F6LuNaPb in P-62c was studied in PBE0, where its computed band gap with spin-orbit coupling equals 6.02 eV and its energy above competing phases equals 23 meV/atom.

rock-salt EuO was studied in r2SCAN+U, with Eu²⁺ and U = 5 eV, where its position of the lowest empty 4f level by r2SCAN+U equals 12.5 eV and its position of the highest filled 4f level by r2SCAN+U equals 2.3 eV.

Al2O7SiSr2 in P21 was studied in DFT-r2SCAN, where its computed least direct gap equals 5.14 eV. Measurements on Al2O7SiSr2 (tetragonal, P-421m) find an optical gap of 5.72 eV (powder, host absorption edge, undoped, diffuse reflectance).

Within DFT-r2SCAN, ScHf4Ga4Sb in Pmmn is found to have a density of 9.73 g/cm³, an energy above competing phases of 59 meV/atom, a cohesive energy of 4.99 eV/atom and a states at Fermi level of 0.37 per eV per atom.

Within DFT-r2SCAN, Ir2MgO6 in P42/mnm is found to have a largest atomic moment of 0.38 μB, a magnetisation of 0.00 T, a size of the spin polarisation at Fermi level of 0.0 % and a lead of parallel spins over the best other order of -11 meV per magnetic atom.

Co2MnF6 in Cm was studied in r2SCAN+U, where its largest atomic moment equals 4.25 μB, its magnetisation equals 0.52 T and its lead of parallel spins over the best other order equals -11.9 meV per magnetic atom.

Within DFT-r2SCAN, Ba2Be2HfO6 in C2/m is found to have a volume of 13.4 Å³ per atom.

Within DFT-r2SCAN, AlO4V in Cmcm is found to have a formation energy of -2.84 eV per atom.

LiO4Rb2Ta in P2/c was studied in r2SCAN+rVV10, where its net magnetic moment equals 0.00 μB per atom.

As7Cs3 in P21/m was studied in DFT-PBEsol, where its formation energy equals -0.33 eV per atom.

Within PBE force theorem, mean field, CoIrMnSi in F-43m (transition: Curie) is found to have a mean-field Curie temperature by the force theorem of 1229 K.

Within DFT-HSE06, BaCsLa3SSb2SeTe in R3m is found to have a formation energy of -1.76 eV per atom.

Within an optimally tuned hybrid (PBE-based, with a spin-orbit correction), rhombohedral perovskite GaLaO3 is found to have a computed excess of the least direct gap over the band gap, by the optimally tuned hybrid of 0.11 eV.

Al4CdS7 in C2 was studied in r2SCANh, where its computed band gap equals 4.03 eV.

Within DFT-r2SCAN, LuPtHg in P63/mmc is found to have a net magnetic moment of 0.00 μB per atom.

Within DFT-r2SCAN, CoKNa2O4 in I-42m is found to have a computed band gap of 1.39 eV.

Within DFT-HSE06, O12Si3Sr3Tb2 in Ia-3d is found to have a formation energy of -3.25 eV per atom.

Within r2SCAN+U, CoSiF6 in R-3 is found to have a formation energy of -3.04 eV per atom.

As5BiSi4 in P-3m1 was studied in DFT-HSE06, where its computed band gap equals 0.30 eV.

Within DFT-r2SCAN, ZrIrP in F-43m is found to have a density of 9.61 g/cm³, an energy above competing phases of 182 meV/atom and a cohesive energy of 6.48 eV/atom.

Within r2SCAN+U fit to orders, Monte Carlo, BaCoO2 in P3121 (transition: Néel) is found to have a Néel temperature by the fit to orders of 176 K. Experiment gives it a Néel temperature of 335 K (by magnetic susceptibility, on a powder).

I3P in P213 was studied in r2SCAN with spin-orbit coupling, where its spin splitting at the valence edge in r2SCAN equals 153 meV, its split-off energy of the conduction edge in r2SCAN equals 0.043 eV, its spin splitting at the conduction edge in r2SCAN equals 1 meV, its Rashba coefficient of the conduction edge in r2SCAN equals 0.04 eV Å and its valley splitting of the valence edge in r2SCAN equals 153 meV.

Sr2CoO3F in Fmm2 was studied in r2SCAN+U+rVV10, where its volume equals 13.5 Å³ per atom.

Within DFT-HSE06, Br6TeZr2 in C2/m is found to have a computed band gap of 1.73 eV.